compound & symmetry & system & method & result & observed \\
\hline
rock-salt burnt lime & Fm-3m & under biaxial strain of -2% in the (110) plane & rigid-ion Morse (force field) & volume 13 Å³ per atom & unstrained CaO (Fm-3m): volume 13.97 Å³/atom (293 K, diffraction) \\
La$_{2}$RuGe & Amm2 & - & DFT-r2SCAN & electron-phonon coupling constant λ 0.494; electrons' mean free path at 300 K 3.812 nm & - \\